First-principles data

## PdPtSi2 (No. 31)
PBEsol results
volume: 14.8 Å³/atom

## gallium arsenide, +1.5% biaxial strain in the (001) plane
GFN1-xTB (tight binding) results
volume: 24.4 Å³/atom
experimental value: unstrained GaAs (F-43m): volume = 22.59 Å³/atom (diffraction)

## tolbachite (copper(II) chloride)
rev-vdW-DF2 results
volume: 21.4 Å³/atom
experimental value: volume = 21.92 Å³/atom (diffraction)

## N3NbTi2 (No. 164), -1.2% biaxial strain in the (0001) plane
PBE results
volume: 9.9 Å³/atom